ZrAgAl (P-6m2, No. 187), ε_[0001] = +1.5%, uniaxial by AM05 -> atomic volume 18 Å3/atom
Li3RhO4 (Cmmm), +2% biaxial strain in the (010) plane by r2SCAN+D3(BJ) -> atomic volume 9 Å3/atom
Zr₂P₂O (C2/m, No. 12), (100) plane strained biaxially by -2% by HSE06 -> atomic volume 18 Å3/atom
HfZrPtS6 (P3m1), +0.75% biaxial strain in the (0001) plane by LDA -> atomic volume 20 Å3/atom
LaNiGe2Si (I4mm) by optB88-vdW -> atomic volume 19 Å3/atom
ZrIrCoAl (F-43m, No. 216) by LDA -> atomic volume 14 Å3/atom
SeO₃ (selenium trioxide) (Pnna, No. 52) by PET-OMAD-S+D3(BJ) (machine-learned potential) -> atomic volume 10 Å3/atom [experiment: SeO3 (P-421c): volume = 15.32 Å³/atom (diffraction)]
BaZn2Ni (R-3m) by HSE12s+SOC -> atomic volume 23 Å3/atom
Al₃SbTe₂ (Immm, No. 71) by PET-OMAD-S (machine-learned potential) -> atomic volume 24 Å3/atom
RbAgZnSe₂ (Cmme, No. 67) by r2SCAN -> atomic volume 28 Å3/atom
CaGd2InS (P4/mmm) by PBEsol (remark: not the ground state) -> atomic volume 28 Å3/atom
Li₂MgGeSe₃S (P1, No. 1) by HSE06 -> atomic volume 23 Å3/atom
AlMo5 (Cmmm) by optB88-vdW -> atomic volume 16 Å3/atom
Pd₄ZnCuAl₂ (Cmmm, No. 65) by HSEsol -> atomic volume 14 Å3/atom
Cu₂Fe₂Te₃S (C2, No. 5) by PET-OMat-S (machine-learned potential) (remark: not the ground state) -> atomic volume 22 Å3/atom
Ta₂NbW₅ (Pmm2, No. 25) by r2SCAN -> atomic volume 17 Å3/atom
AlGaV₂O₈ (Cm, No. 8) by AM05 -> atomic volume 11 Å3/atom
MgHfAsP (P2/m, No. 10) by HSE06 -> atomic volume 20 Å3/atom
baddeleyite-type scandium oxyfluoride by r2SCAN+SOC -> atomic volume 11 Å3/atom [experiment: volume = 11.46 Å³/atom (diffraction)]
NaLaS2 (R-3m) by HSE06 -> atomic volume 26 Å3/atom
Ca₄Po₃Te (Pm-3m, No. 221), (001) plane strained biaxially by +3.6% by PBEsol -> atomic volume 35 Å3/atom
WMoC₂ (P-6, No. 174) by PET-OMat-S (machine-learned potential) -> atomic volume 11 Å3/atom
HgZnS2 (Pna21), +2% biaxial strain in the (001) plane by HSE06 -> atomic volume 23 Å3/atom
Ca3AlO (Pm-3m), +0.5% uniaxial strain along [110] by HSE03 (remark: doubtful: the k-mesh, or the interpolation on it, may be too coarse) -> atomic volume 23 Å3/atom
MgIr₃ (Imm2, No. 44), (001) plane strained biaxially by -1.5% by LDA -> atomic volume 14 Å3/atom
ZrScInAl (I4/mmm, No. 139) by PBEsol -> atomic volume 20 Å3/atom
BaSiN2 (I-42d), +0.8% biaxial strain in the (110) plane by r2SCAN -> atomic volume 15 Å3/atom [experiment: unstrained BaSiN2 (Cmce): volume = 15.09 Å³/atom (150 K, diffraction)]
SnB (R3m, No. 160) by MS-PBEl -> atomic volume 16 Å3/atom
ScRuZn₂ (I4/mmm, No. 139) by optB88-vdW -> atomic volume 15 Å3/atom
Co2Pt (P-3m1) by PET-OMat-S (machine-learned potential) -> atomic volume 13 Å3/atom
HfSi₂ (hafnium disilicide) (P6₂22, No. 180) by HSE06 -> atomic volume 16 Å3/atom [experiment: HfSi2 (Cmcm): volume = 16.23 Å³/atom (diffraction)]
PdAg (Pmmn, No. 59) by HSE06 -> atomic volume 16 Å3/atom